Simulation summary

At the DFT (r2SCAN) level, KCo2Si2 (I4/mmm, #139) shows a theoretical density of 3.84 g cm⁻³, an energy above the lowest-energy combination of other phases of 315 meV/atom, a cohesive energy of the solid of 4.00 eV atom⁻¹ and a DOS at the Fermi level of 0.48 per eV per atom.
At the hybrid DFT (HSE06) level, In2Ti2O7 (Fd-3m, #227) shows a computed E_g of 2.02 eV.
According to DFT (r2SCAN), Zr3GaC2 (P63/mmc, #194) has a surface energy for the energetically favored orientation and termination of 1.98 J m⁻² and a work function of the most stable termination of the lowest-energy surface of 4.50 eV.
At the DFT (r2SCAN) level, the (11-23) surface of KNaCl2 (R-3m) shows a surface energy of 0.29 J m⁻².
At the r²SCAN+U level, MgVO3 (P-1, #2) shows a magnetic moment of 0.00 μB/atom.
According to DFT (r2SCAN), EuHfN2 (R-3m, #166) has a largest atom-resolved magnetic moment of 6.49 μB, a magnetization of 0.00 T, an absolute spin polarisation at the Fermi level of 0.00 % and a min(E_non-FM) − E_FM of -20 meV per magnetic atom.
At the HSEsol level, MgZnSe2 (Pmn21) shows an average volume per atom of 24.1 A^3/atom.
At the DFT (r2SCAN) level, TaPd6Zn (P4/mmm, #123) shows a theoretical density of 12.34 g cm⁻³, an energy above the lowest-energy combination of other phases of -34 meV/atom, a cohesive energy of the solid of 4.74 eV atom⁻¹ and a DOS at the Fermi level of 0.35 per eV per atom.
At the DFT (r2SCAN) level, CaTiTeO6 (P312, #149) shows a depth of the electron polaron state below the conduction band minimum of 1.13 eV, a stabilization energy due to electron self-trapping of 0.23 eV and an energy level below the CBM of an electron self-trapped on Ti of 1.13 eV.
According to hybrid DFT (HSE06), copper vanadium selenide (Cu3VSe4) (I-42m, #121) has a computed E_g of 0.58 eV.
According to r²SCAN+rVV10, NaTc12Br25 (P-1, #2) has a theoretical density of 4.92 g cm⁻³, an energy above the lowest-energy combination of other phases of -22 meV/atom and a cohesive energy of the solid of 3.67 eV atom⁻¹.
At the derived from HSE06, and from the study of doping limits (r²SCAN+rVV10, against HSE06's band edges) level, YSb3S6 (P21/m) shows an energy difference between the n-type and p-type doping limits of 0.96 eV.
At the DFT (r2SCAN) level, Cu6TaO8 (101) (I422, #97) shows a surface energy of 0.58 J m⁻².
According to r²SCAN+rVV10, Ba2In5P5 (Pnma) has an average volume per atom of 26.4 A^3/atom. In experiments on it, the volume is 26.16 Å³/atom (293 K, diffraction).
According to DFT (r2SCAN), Ta2Mn3Ge (P63/mmc, #194) has a theoretical density of 11.90 g cm⁻³, an energy above the lowest-energy combination of other phases of -11 meV/atom, a cohesive energy of the solid of 5.14 eV atom⁻¹ and a DOS at the Fermi level of 0.75 per eV per atom.
At the DFT (r2SCAN) level, Sc4BiS2 (130) (Cmcm, #63) shows a workfunction of 3.34 eV.